Computed values

At the GGA-PBEsol level, A15 Nb$_3$Sb (pressure: 3 GPa) shows a lattice constant a of 5.210 Å, a density of 9.406 g/cm³, a mean distance to the nearest neighbour of 2.682 Å, a shortest distance from Nb to its first shell of neighbours of 2.605 Å, a longest distance from Nb to its first shell of neighbours of 3.190 Å and a change in volume of -1.539 %. In experiments on Nb3Sb (Pm-3n) at ambient pressure, a = 5.26 Å (diffraction). In experiments on Nb3Sb (β-W, Pm-3n) at ambient pressure, the density is 9.126 g/cm³.